Calculated properties

[BLYP] rhombohedral Ca2Rh3Sb (space group R-3m), using the Ca2Rh3As cell parameters: DOS within ~0.2 eV of E_F = 0.564 states/eV per atom
[LDA+U] Sr2Cr3As2O2 (space group I-4m2), at 4 GPa: DOS within ~0.2 eV of E_F = 0.329 states/eV per atom, spin polarization P close to the Fermi level = 16.87 %, maximum site-projected spin moment = 3.779 μ_B; vs experiment: Sr2Cr3As2O2 (I4/mmm) at ambient pressure: ordered moment 3.34 μB (for Cr, neutron powder diffraction)
[rSCAN] tetragonal SrCuNiP2 (space group I-4m2): DOS within ~0.2 eV of E_F = 0.299 states/eV per atom
[LDA] cubic ZrRuSe (space group F-43m): DOS within ~0.2 eV of E_F = 0.152 states/eV per atom, ⟨v_F⟩ = 2.521 10⁵ m/s
[PBEsol] Ir2Ni (space group P-3m1), +2% uniaxial strain along [11-20], other dimensions held: DOS within ~0.2 eV of E_F = 1.333 states/eV per atom, ⟨v_F⟩ = 3.829 10⁵ m/s, spin polarization P close to the Fermi level = -5.35 %, maximum site-projected spin moment = 0.095 μ_B, energy difference ΔE with respect to the unstrained lattice = 9.641 meV per atom, σ (uniaxial, tension positive) = 11.37 GPa
[r²SCAN+rVV10] As5P3 (space group P3m1), +3% uniaxial strain along [11-20], other dimensions held: DOS within ~0.2 eV of E_F = 0.126 states/eV per atom
[WC] hexagonal HfC2 (space group P6/mmm): DOS within ~0.2 eV of E_F = 0.285 states/eV per atom, ⟨v_F⟩ = 8.659 10⁵ m/s
[vdW-DF-C09] rhombohedral PtAgCu3 (space group R3m): DOS within ~0.2 eV of E_F = 0.326 states/eV per atom